PBEsol+SOC gives YGaSn [P6/mmm] (fixed PuGaSn cell) an electronic DOS in a window of about ±0.2 eV centered on the Fermi energy of 0.496 states/eV per atom. HSE predicts that MoC [P$\bar{6}$m2] (fixed VC cell) has a K$_0$ of 600 GPa. CHGNet 0.3.0 (machine-learned potential) gives ordered Hg$_{0.25}$Zn$_{0.75}$S [P3m1] (biaxially strained by +1% in the (0001) plane) a strain energy E$_s$ of 1.203 meV atom⁻¹ and a mean biaxial stress (tension positive) of 0.882 GPa. vdW-DF-cx predicts that chalcopyrite AgAlS$_2$ [I$\bar{4}$2d] (1 GPa) has an atomic volume of 21.0 Å³ per atom. Experiment gives AgAlS2 (I-42d) at ambient pressure a volume of 20.80 Å³/atom (diffraction). BEEF-vdW gives Pd$_6$AuCu$_2$Sn$_3$ [Pmmm] an atomic volume of 16.8 Å³ per atom. HSE predicts that NiAu$_2$Sn$_4$ [R$\bar{3}$m] has a computed electronic band gap of 0.00 eV. GGA-PBEsol gives BaAs$_2$O$_6$ [C2/c] (-1.5% uniaxial deformation along [001]) an atomic volume of 14.0 Å³ per atom. MACE-MPA-0 (machine-learned potential) predicts that Ta4TiVFe2 [P4/mmm] has a lowest ω$_{opt}$(Γ) (< 0 if imaginary) of 55.94 cm^-1. HSE12s predicts that URh2Ge2 [I4/mmm] (+2.4% uniaxial strain along [100]) has an electronic DOS in a window of about ±0.4 eV centered on the Fermi energy of 0.368 states/eV per atom and a highest spin moment of any atom of 2.114 Bohr magnetons. r²SCAN gives TmZnAl [P6$_3$/mmc] an atomic volume of 20.3 Å³ per atom. r²SCAN predicts that FeCoPd$_4$Ni$_5$ [Cm] has a net magnetization of 0.92 μB per atom. r²SCAN gives La$_3$Ru$_2$Ge$_3$ [C2/m] (biaxially strained by +2% in the (010) plane) an electronic DOS in a window of about ±0.2 eV centered on the Fermi energy of 0.440 states/eV per atom, a strain energy E$_s$ of 7.201 meV atom⁻¹ and a mean biaxial stress (tension positive) of 2.386 GPa. r²SCAN predicts that MoCo7 [P-6m2] (remark: doubtful) has a net magnetization of 1.21 μB per atom. rev-vdW-DF2 gives SbAs$_5$S$_3$Se$_6$ [Cm] (+1.5% uniaxial deformation along [100]) a computed direct band gap of 0.181 eV. HSEsol gives Cd$_6$S$_2$SeTe$_3$ [P3m1] a computed electronic band gap of 0.73 eV. r²SCAN gives Nb3Al [P4/mmm] (+3% shear strain between [110] and [001]) (remark: doubtful) a mean Fermi velocity ⟨v$_F$⟩ of 3.495 10⁵ m/s.